According to r2SCAN+rVV10, Sr5O4 (space group C2/m) has a surface energy of the lowest termination of the easiest face of 0.36 J/m² and a work function of the lowest termination of the easiest face of 1.91 eV. According to r2SCAN+rVV10, MgZnO2 (space group R-3m) has a volume of 9.4 Å³/atom. According to r2SCAN meta-GGA, Ba3MgAu5 (space group Pmmn) has a net magnetic moment of 0.00 μB/atom. At the derived from HSE06, and from the study of self-trapping (r2SCAN, with the carrier's self-interaction removed), with any spin-orbit correction level, Li11Nb3WO15(O2) (space group Cm) shows a calculated band gap, with any spin-orbit shift, less the depth of the self-trapped hole's level of 2.10 eV. At the r2SCAN meta-GGA level, a neutral oxygen monovacancy (VO) in Y2CuScO6 (space group P-1) shows a change of the net moment by a vacancy of 2 μB. At the r2SCAN+rVV10 level, IrN4F2 (space group I4_1/a) shows a net magnetic moment of 0.00 μB/atom. At the r2SCAN meta-GGA level, In2TaNbO6 (space group Imm2) shows a net magnetic moment of 0.00 μB/atom. At the HSE06 hybrid DFT level, AuGe7V16O48 (space group P1) shows a calculated band gap of 2.31 eV. At the r2SCAN meta-GGA level, the (001) surface of HfNb4C5 (space group I4/mmm) (remark: on (001), O next to Nb, H to C) shows an energy of H2O's fragments side by side in r2SCAN of -0.47 eV. Experiment gives AgIn5Se8 (P-42m) a band gap of 1.1 eV (polycrystal, UV-vis absorption edge). At the HSE06 hybrid DFT level, AgIn5Se8 (space group F-43m) shows a calculated band gap of 0.16 eV. At the HSE06 hybrid DFT level, CsK3SeS (space group R-3m) shows a formation energy of -1.15 eV/atom. According to r2SCAN meta-GGA, a neutral O vacancy in MgSn(BO3)2 (space group R-3) (O-rich) has a formation energy of 5.67 eV. At the r2SCAN meta-GGA level, NaLi4CuAs2 (space group Cc) shows a volume of 16.1 Å³/atom. At the r2SCAN meta-GGA level, W3C2 (space group P6_3/mmc) shows a density of 16.38 g/cm³ and a states at Fermi level of 0.283 per eV per atom. According to HSE06 hybrid DFT, Sr3Sc2Te2O12 (space group R-3) has a calculated least direct gap of 4.84 eV. At the r2SCAN meta-GGA level, TlBa2Nb3O10 (space group Amm2) shows a formation energy of -2.90 eV/atom. At the G0W0 with spin-orbit coupling level, Ca2HfZrO6 (space group R3) shows a calculated band gap of 6.84 eV. In experiments on Gd2Pt (Pnma), the volume is 25.52 Å³/atom (diffraction). According to r2SCAN meta-GGA, Gd2Pt (space group Pnma) has a volume of 25.7 Å³/atom. According to r2SCAN meta-GGA, CaYScO4 (space group Pnma) has a net magnetic moment of 0.00 μB/atom. According to r2SCAN meta-GGA, Ca2ScO3(001) surface (space group Immm) has a surface energy of 0.82 J/m2. At the r2SCAN meta-GGA level, Cs2Ba4CuZn4Ge5Si24 (space group I-4) shows a shear modulus of 52 GPa and a Young's modulus of 125 GPa. According to r2SCAN meta-GGA, Zr5C4 (space group C2/m) has a shear modulus of 138 GPa and a Young's modulus of 332 GPa. At the r2SCANh level, AgMg31Ti7NbN32 (space group P1) shows a volume of 11.9 Å³/atom. At the r2SCAN meta-GGA level, Ac2SbN (space group P2_1/m) shows a density of 8.08 g/cm³, an energy above competing phases of -63 meV/atom and a cohesive energy of 5.06 eV/atom.